Calculated properties

trigonal ScInGaN₃ in P3m1, [0001] axis strained by +1.5%, remaining dimensions unchanged | PBEsol | E(ε) − E(0) 2.965 meV per atom | σ_uniaxial (tensile > 0) 5.834 GPa
orthorhombic MgSiPAs in I2₁2₁2₁ | PET-MAD-S 1.6 (machine-learned potential) | ΔH_f -0.46 eV per atom
hexagonal ZrAuZn₄ in P6/mmm | SevenNet-0 (machine-learned potential) | ΔH_f -0.30 eV per atom
Cu3Sn in P63/mmc, +2.25% shear strain between [1-100] and [11-20] | r²SCAN+rVV10 | density of states within about 0.2 eV of the Fermi energy 0.273 states/eV per atom | E(ε) − E(0) 0.369 meV per atom | τ 0.492 GPa
orthorhombic Co₂N in Pnnm | r2SCAN | unit-cell edge length a 4.202 angstrom | b 4.554 angstrom | length of lattice vector c 2.788 angstrom | density 8.209 g/cm³ | average distance from each atom to its closest neighbor 1.861 angstrom [experiment: a = 4.344, b = 4.606, c = 2.853 Å (diffraction, on the paper's own axes), density 7.66 g/cm³ (X-ray density)]
orthorhombic Ba₂Hg₃Ga in Pmm2 | PET-OMat-S (machine-learned potential) (remark: doubtful: it relaxed to a cell whose proportions differ from the given one's by over 8%; without LO-TO splitting) | top zone-centre optical mode 130 cm-1
orthorhombic SrSc₂O₄ in Ama2, +1% biaxial strain in (010), no Poisson relaxation | r2SCAN | lowest zone-center optical phonon frequency (negative if imaginary) -43.28 cm-1 | mean electronic dielectric constant ε_∞ 3.234 | directionally averaged long-wavelength refractive index 1.798
orthorhombic La₂NiZn in Amm2, at 4.5 GPa | HSE06 | lowest zone-center optical phonon frequency (negative if imaginary) 53.38 cm-1